LDA predicts that GdCd<sub>4</sub>O(BO<sub>3</sub>)<sub>3</sub> (Cm, monoclinic) has a site-resolved spin magnetic moment of Gd of 6.75 μ_B.

r2SCAN+D3 predicts that CsInCl3 (I4/m) has a unit-cell parameter a of 16.933 angstrom and a cell parameter along the c axis of 11.019 angstrom.

HSEsol gives filled skutterudite CeFe4P12 an atomic volume of 13 Å^3/atom.

HSE06 gives pyrite-type osmium disulfide a theoretical band-gap energy of 1.1 eV. In experiments on it, the optical gap is 2.0 eV (298 K).

r2SCAN+D4 gives gamma-CuBr (F-43m) an ω<sub>max</sub>(Γ) with LO-TO splitting of 163 cm^-1 and a zone-centre longitudinal optic mode frequency of 163 cm^-1. Measurements on it find a zone-centre LO phonon of 165 cm⁻¹ (zincblende).

PBE gives geikielite (magnesium metatitanate) (R-3, rhombohedral) (remark: the highest polar mode's) a TO phonon frequency at Γ of 685 cm^-1.

HSE06+D3 gives lithium hydroxide (LiOH) (P4/nmm, tetragonal) a unit-cell parameter a of 3.468 angstrom and a cell parameter along the c axis of 4.075 angstrom. In the lab, it shows a = 3.55, c = 4.35 Å (tetragonal).

r2SCAN+D4 gives β-gallium(II) sulfide a second-order elastic constant C<sub>33</sub> of 35.3 GPa, a second-order elastic constant C<sub>44</sub> of 9.3 GPa and a second-order elastic constant C<sub>66</sub> of 45.6 GPa. Experimentally, it has a C33 of 36.4 GPa (β, neutron scattering), a C44 of 9.96 GPa and a C66 of 44.3 GPa (Brillouin scattering by Polian et al.).

vdW-DF2 gives chalcostibite copper antimony disulfide a unit-cell parameter a of 6.363 angstrom, a b of 3.971 angstrom and a cell parameter along the c axis of 15.392 angstrom. As measured, it has a = 6.021, b = 3.802, c = 14.501 Å (orthorhombic chalcostibite, powder XRD, on the paper's own axes).

HSE06 gives B1 calcium selenide an atomic volume of 26 Å^3/atom.

vdW-DF-cx predicts that CeRhAs (Pnma, orthorhombic) has a net magnetic moment μ of 0.0 μB/atom.

PBE+D3 gives γ-copper iodide (F-43m, cubic) a theoretical direct band gap of 1.25 eV. In experiments on CuI (F-43m), the band gap is 3.12 eV (zincblende, 4 K, exciton absorption series).